First-principles data

Q: What does r2SCAN+U give for NiSO4 (space group Cmcm, No. 63)?
A: The volume is 10.7 Å³/atom.
Experimentally, it has a volume of 10.68 Å³/atom (diffraction).

Task: estimate the PBE result for BaCuSn (space group P63/mmc).
Answer: magnetic moment 0.00 μB/atom

Task: estimate the r2SCAN+U result for RbInCrF4 (space group Cccm).
Answer: density 3.79 g/cm³ and energy above competing phases 227 meV/atom

Task: estimate the r2SCAN+rVV10 result for CsAuBiAs (space group Cmc21, No. 36).
Answer: density 7.27 g/cm³, cohesive energy 2.88 eV/atom and states at Fermi level 0.059 per eV per atom